Calculated properties

CuAl3 in P-3m1 | EAM (force field) | shear modulus (Hill average) 28.79 GPa | Young's modulus (Hill average) 77.51 GPa | elastic constant C11 147.8 GPa | elastic constant C12 78.84 GPa | elastic constant C13 58.22 GPa | elastic constant C33 97.26 GPa
rhombohedral ordered Ba0.5Ca0.5F2 in R-3m | revPBE+D3(BJ) | shear modulus (Hill average) 23.17 GPa | Young's modulus (Hill average) 61.48 GPa | elastic constant C11 81.00 GPa | elastic constant C12 49.82 GPa | elastic constant C13 42.83 GPa
orthorhombic ordered AlAs0.5Sb0.5 in Pmm2 | SevenNet-0+D3(BJ) (machine-learned potential) | shear modulus (Hill average) 21.63 GPa | Young's modulus (Hill average) 58.13 GPa | Poisson's ratio (Hill average) 0.344 | Vickers hardness (empirical estimate) 3.266 GPa | longitudinal speed of sound in a polycrystal 4.728 km/s | transverse speed of sound in a polycrystal 2.308 km/s
cubic KNaGeF6 in F-43m | PET-MAD-S 1.6 (machine-learned potential) | shear modulus (Hill average) 21.49 GPa | Young's modulus (Hill average) 54.54 GPa | elastic constant C11 81.34 GPa | elastic constant C12 18.28 GPa | elastic constant C44 16.56 GPa
Mn2Fe5CoB4 in Pm | PET-OMat-S (machine-learned potential) | shear modulus (Hill average) 125.0 GPa | Young's modulus (Hill average) 297.3 GPa | Poisson's ratio (Hill average) 0.190 | longitudinal speed of sound in a polycrystal 6.559 km/s | transverse speed of sound in a polycrystal 4.060 km/s | elastic Debye temperature 641.6 K
rutile SnO2 in P42/mnm | DFT (r2SCAN) | shear modulus (Hill average) 99.60 GPa | Young's modulus (Hill average) 258.9 GPa | elastic constant C11 261.8 GPa | elastic constant C12 181.6 GPa | elastic constant C13 159.4 GPa [lab value: shear modulus 101.8 GPa (rutile), Young's modulus 263 GPa (298 K), C11 261.7 GPa (single crystal), C12 177.2 GPa (single crystal), C13 155.5 GPa (cassiterite (rutile structure), 298 K)]
hexagonal AlGaIn2Se6 in P-6m2 | DFT (PBEsol) (remark: doubtful) | shear modulus (Hill average) 19.35 GPa | Young's modulus (Hill average) 52.79 GPa | elastic constant C11 86.17 GPa | elastic constant C12 69.33 GPa | elastic constant C13 37.40 GPa | elastic constant C33 122.3 GPa
B2 AuMn in Pm-3m | PET-OMat-S (machine-learned potential) (remark: not the ground state) | shear modulus (Hill average) 27.67 GPa | Young's modulus (Hill average) 76.28 GPa | elastic constant C11 113.0 GPa | elastic constant C12 100.2 GPa | elastic constant C44 64.69 GPa | Poisson's ratio (Hill average) 0.378
tetragonal ordered In0.5Ga0.5P in P-4m2, lattice parameters set to InGaAs2 values | DFT (PBEsol) | shear modulus (Hill average) 36.41 GPa | Young's modulus (Hill average) 84.86 GPa | elastic constant C11 94.91 GPa | elastic constant C12 6.56 GPa | elastic constant C13 24.37 GPa
tetragonal Fe3PtCo3W in P-4m2 | MACE-MPA-0 (machine-learned potential) | shear modulus (Hill average) 79.42 GPa | Young's modulus (Hill average) 209.4 GPa | elastic constant C11 241.0 GPa | elastic constant C12 180.3 GPa | elastic constant C13 154.0 GPa | elastic constant C33 272.9 GPa
orthorhombic TaW3GeSi7 in Imm2 | SevenNet-0 (machine-learned potential) | shear modulus (Hill average) 58.75 GPa | Young's modulus (Hill average) 160.0 GPa
monoclinic SnSi5C2Ge4 in Cm | PET-MAD-S 1.6 (machine-learned potential) | shear modulus (Hill average) 62.72 GPa | Young's modulus (Hill average) 154.7 GPa | Poisson's ratio (Hill average) 0.234 | Vickers hardness (empirical estimate) 9.470 GPa | longitudinal speed of sound in a polycrystal 6.413 km/s | transverse speed of sound in a polycrystal 3.781 km/s
hexagonal ordered Ta0.5Nb0.5N in P-6m2 | PET-OMat-S (machine-learned potential) | shear modulus (Hill average) 216.0 GPa | Young's modulus (Hill average) 531.8 GPa | elastic constant C11 611.6 GPa | elastic constant C12 190.6 GPa | elastic constant C13 149.4 GPa | elastic constant C33 770.1 GPa
hexagonal LaAs in P63/mmc, initially wurtzite | DFT (PBE) | shear modulus (Hill average) 11.97 GPa | Young's modulus (Hill average) 33.26 GPa | energy relative to the rocksalt structure 228.6 meV/atom
trigonal Te | PET-MAD-S 1.6 (machine-learned potential) | shear modulus (Hill average) 8.05 GPa | Young's modulus (Hill average) 20.96 GPa | elastic constant C11 22.51 GPa | elastic constant C12 8.96 GPa | elastic constant C13 17.65 GPa | elastic constant C33 45.07 GPa [lab value: shear modulus 16.7 GPa (polycrystal, 298 K), Young's modulus 41 GPa, C11 34.4 GPa (trigonal, single crystal, 298 K), C12 9.1 GPa (single crystal), C13 24.9 GPa (trigonal, single crystal, constant electric field), C33 71.7 GPa (single crystal)]
B1 AlAs | PET-MAD-S 1.6 (machine-learned potential) | shear modulus (Hill average) 50.37 GPa | Young's modulus (Hill average) 126.7 GPa | elastic constant C11 172.8 GPa | elastic constant C12 44.08 GPa | elastic constant C44 42.72 GPa [lab value: AlAs (F-43m): shear modulus 44 GPa, Young's modulus 116 GPa]
monoclinic Hf3Si3N8 in Pm | MACE-MPA-0+D3(BJ) (machine-learned potential) | shear modulus (Hill average) 33.30 GPa | Young's modulus (Hill average) 92.78 GPa | Poisson's ratio (Hill average) 0.393 | longitudinal speed of sound in a polycrystal 5.353 km/s | transverse speed of sound in a polycrystal 2.246 km/s | elastic Debye temperature 320.4 K
trigonal GeSnS3Se in P3m1, lattice parameters set to ZrSnS3Se values | rVV10 | shear modulus (Hill average) 14.83 GPa | Young's modulus (Hill average) 37.08 GPa | elastic constant C11 86.39 GPa | elastic constant C12 31.02 GPa | elastic constant C13 9.94 GPa | elastic constant C33 18.17 GPa
monoclinic Co2Ir in C2/m | MACE-MPA-0 (machine-learned potential) | shear modulus (Hill average) 134.4 GPa | Young's modulus (Hill average) 340.8 GPa
rhombohedral GaBi2ScO6 in R-3 | MACE-MPA-0 (machine-learned potential) | shear modulus (Hill average) 56.19 GPa | Young's modulus (Hill average) 141.0 GPa | elastic constant C11 210.3 GPa | elastic constant C12 79.79 GPa | elastic constant C13 31.57 GPa | elastic constant C33 170.5 GPa
monoclinic Co7PtGe7Si in Cm | MACE-MPA-0 (machine-learned potential) | shear modulus (Hill average) 69.94 GPa | Young's modulus (Hill average) 182.1 GPa | Poisson's ratio (Hill average) 0.302 | longitudinal speed of sound in a polycrystal 5.298 km/s | transverse speed of sound in a polycrystal 2.823 km/s | elastic Debye temperature 394.1 K
cubic PtKCsF6 in F-43m | DFT (PBEsol) | shear modulus (Hill average) 8.47 GPa | Young's modulus (Hill average) 21.86 GPa | elastic constant C11 29.57 GPa | elastic constant C12 11.33 GPa | elastic constant C44 8.06 GPa
rhombohedral Al2ScRuO6 in R3 | SevenNet-0 (machine-learned potential) | shear modulus (Hill average) 70.82 GPa | Young's modulus (Hill average) 187.3 GPa | elastic constant C11 308.5 GPa | elastic constant C12 171.5 GPa | elastic constant C13 115.7 GPa | elastic constant C33 214.2 GPa
monoclinic AlScCu2O4 in P2/m | DFT (PBEsol) | shear modulus (Hill average) 60.35 GPa | Young's modulus (Hill average) 161.1 GPa | Poisson's ratio (Hill average) 0.335 | longitudinal speed of sound in a polycrystal 7.073 km/s | transverse speed of sound in a polycrystal 3.527 km/s